Computed values

r2SCAN gives Ti2Al2GeO9 (C2/m, no. 12) a calculated width of the largest electronic gap close to EF of 2.612 eV and a calculated HOMO-LUMO gap of 2.612 eV.
r2SCAN gives an iron-for-zinc substitution in zinc-blende ZnSe (substitution level 1/27) (remark: doubtful: the run may have ended in a false, metastable or unconverged electronic or spin state) a calculated width of the largest electronic gap close to EF of 0.955 eV and a calculated HOMO-LUMO gap of 0.000 eV. Experiment gives undoped ZnSe (F-43m) a band gap of 2.6 eV (300 K).
HSE06 predicts that AgNa2P (Cmcm, no. 63) has a calculated width of the largest electronic gap close to EF of 1.259 eV and a calculated HOMO-LUMO gap of 1.259 eV.
r2SCAN+rVV10 predicts that an arsenic-for-nitrogen substitution (site 2 of 2) in orthorhombic ZnSiN2 (Pna21, no. 33) (substitution level 1/16) has a calculated width of the largest electronic gap close to EF of 2.605 eV and a calculated HOMO-LUMO gap of 2.605 eV.
HSE06 predicts that a strontium-for-cadmium substitution in zinc-blende CdS (F-43m, no. 216) (substitution level 1/16) has a calculated width of the largest electronic gap close to EF of 2.284 eV and a calculated HOMO-LUMO gap of 2.284 eV. In the lab, undoped CdS (zincblende, F-43m) shows a band gap of 2.53 eV (300 K, direct).
HSE06+D3(BJ) predicts that a neutral Mg-on-Zn antisite (site 1 of 2) in MgSn3Zn2O6 (Cm) (24-atom cell) has a calculated width of the largest electronic gap close to EF of 3.056 eV and a calculated HOMO-LUMO gap of 3.056 eV.
LDA+U predicts that CoLaN3 (P-1, no. 2) has a calculated width of the largest electronic gap close to EF of 0.721 eV and a calculated HOMO-LUMO gap of 0.721 eV.
B3LYP predicts that Ta substituting for Hf in GeHfO3 (R3m) (1 in 9) has a calculated width of the largest electronic gap close to EF of 3.173 eV, a calculated HOMO-LUMO gap of 2.062 eV, a cell spin magnetic moment of 1 μ_B and a maximum atom-resolved spin moment of 0.431 μ_B.
HSE06 gives Ba5P4 (Cmce, no. 64) a calculated width of the largest electronic gap close to EF of 1.596 eV and a calculated HOMO-LUMO gap of 1.596 eV.
HISS gives a free-standing 2D crystal of As2Se3 a calculated width of the largest electronic gap close to EF of 1.381 eV and a calculated HOMO-LUMO gap of 1.381 eV.
LDA predicts that a neutral zinc self-interstitial in ordered Cd0.75Zn0.25Se (P-43m, no. 215) (32 atoms/cell) has a calculated width of the largest electronic gap close to EF of 0.779 eV and a calculated HOMO-LUMO gap of 0.779 eV.
GW (G0W0 from r2SCAN) gives a zirconium-for-titanium substitution in TiAg2Cs2S4 (P42/mcm, no. 132) (substitution level 1/4) a calculated width of the largest electronic gap close to EF of 3.121 eV and a calculated HOMO-LUMO gap of 3.121 eV. In experiments on undoped TiAg2Cs2S4 (P42/mcm), the band gap is 2.44 eV (optical absorption).